Calculated properties

When KrF3 (space group P21/c, no. 14) (P = 1 GPa) is calculated with HSE06+D3(BJ), the frequency of the lowest Γ-point optical mode (negative values denote imaginary frequencies) is 32.78 1/cm.
We ran PBEsol+U+SOC on Sr2Cr2O5 (space group Pmmm) (spins alternating (001) planes) (remark: doubtful) and found that its magnetization M is 0.10 μ_B/atom.
We ran DFT (PBEsol) on CaAuSb (space group P63mc) and found that its mean atomic volume is 23.7 Å³ per atom. In experiments on CaAuSb (P63/mmc), the volume is 23.85 Å³/atom (diffraction).
When Zr2SnSe6 (space group P-31m) is calculated with optB88-vdW, the bulk modulus is 35 GPa.
When FeCu2Al4 (space group I4/mmm, no. 139) is calculated with MACE-MPA-0 (machine-learned potential), the mean atomic volume is 13.9 Å³ per atom.
We ran DFT (r2SCAN) on AuSbO2 (space group R-3m, no. 166) ((0001)-plane biaxial strain: -3%, cell clamped out of plane) (remark: doubtful) and found that its mean NN distance is 2.071 Å.
We ran PBEsol+D3 on BaCaPb (space group Pnma, no. 62) and found that its calculated lowest direct bandgap is 0.320 eV.
When BaZn3Si (space group P4/nmm, no. 129) is calculated with DFT (PBEsol), the bulk modulus is 57 GPa.